Computed values

crystal & space group & system & method & result & lab value \\
\hline
Mg2ZrO4 & P4322 & - & DFT (r2SCAN) & net moment 0.00 μB per atom & - \\
Ta6Mo5Mn & Immm & (001) surface & DFT (r2SCAN) & work function 4.70 eV & - \\
monoclinic Ca₅Cu₆O₁₂ & P2/c, #13 & - & r²SCAN+U & volume 12.2 Å³ per atom & volume = 12.23 Å³/atom (diffraction) \\
triclinic Fe₂Mn₁₃ & P1̄, #2 & - & DFT (r2SCAN) & density 6.48 g/cm³; energy above competing phases 40 meV/atom; cohesive energy 3.38 eV/atom; states at Fermi level 0.56 per eV per atom & - \\
orthorhombic AlBaLa₃MgO₈ & Amm2, #38 & - & an optimally tuned hybrid (PBE-based) & tuned share of exact exchange at short range 23.1 %; spread of the Wannier function that it's tuned on 1.60 Å² & - \\
orthorhombic CrO₃Y & - & - & r²SCAN+U & shear modulus 106 GPa; Young's modulus 272 GPa & - \\
Ti2Ta2NbC5 & C2/m & (010) surface & DFT (r2SCAN) & work function 3.57 eV & - \\
triclinic KO₉P₃Sr & P1̄, #2 & - & r²SCAN+rVV10 & energy of formation -2.67 eV per atom & - \\
monoclinic CuGaSSe & Cc, #9 & - & DFT (r2SCAN) & density 5.04 g/cm³; energy above competing phases 5 meV/atom; cohesive energy 3.69 eV/atom & - \\
dolomite-type B₂MgO₆Sn & - & - & AFQMC on cohesion (against r²SCAN) & correction by AFQMC to the cohesive energy -0.03 eV per atom & - \\
monoclinic Rh₂Sn₅ & C2/c, #15 & - & DFT (r2SCAN) & bulk modulus 99 GPa & - \\
orthorhombic HfMnMo & Imma, #74 & - & DFT (r2SCAN) & bulk modulus 164 GPa & - \\